First-principles data

formula  space group  system  method  volume [Å³/atom]  experimental value
SrNbO₃  No. 127  -0.8% [001] uniaxial strain  PET-OMat-S (machine-learned potential)  13.5  unstrained SrNbO3 (Pnma): volume 13.07 Å³/atom (diffraction)
ZrTeO₅  No. 38  -  DFT (PBEsol)  14.5  -
GaN  No. 166  -  CHGNet 0.3.0 (machine-learned potential)  12.9  GaN (P63mc): volume 11.52 Å³/atom (diffraction)
SnSiGe₂O₈  No. 2  +1% (001) biaxial strain  SevenNet-0 (machine-learned potential)  10.1  -
MnPSe₃  No. 148  under 4 GPa pressure  rev-vdW-DF2  20.6  -
Cd₂HgZnS₄  No. 156  -  r2SCAN meta-GGA  24.1  -
Cu₂In₃  No. 12  under 7.5 GPa pressure  r2SCAN+D3(BJ)  17.4  -
WP  No. 225  -  DFT (PBEsol)  14.9  WP (Pnma): volume 14.39 Å³/atom (diffraction)
PbHgSe2  R-3m  -  r2SCAN meta-GGA  26.5  -
Mo₂IrCu  No. 25  under 4 GPa pressure  DFT-LDA  13.6  -
Au  -  -  DFT (PBE)  17.9  volume 16.96 Å³/atom (diffraction)
CdSn₃Cu₂O₆  No. 99  -  PBE+D3(BJ)  14.7  -
Al4Te2SeS  P3m1  -  PET-OMat-S+D3(BJ) (machine-learned potential)  26.5  -
hexagonal CsFeF₃  No. 194  -  PBE+U  17.0  volume 16.31 Å³/atom (diffraction)
CoNi₃Si₈  No. 221  -  PET-OMat-S (machine-learned potential)  13.1  -
Sn₃PO₄F₃  No. 146  +0.8% [1-100] uniaxial strain  DFT (PBE)  18.9  unstrained Sn3PO4F3 (R3): volume 17.34 Å³/atom (diffraction)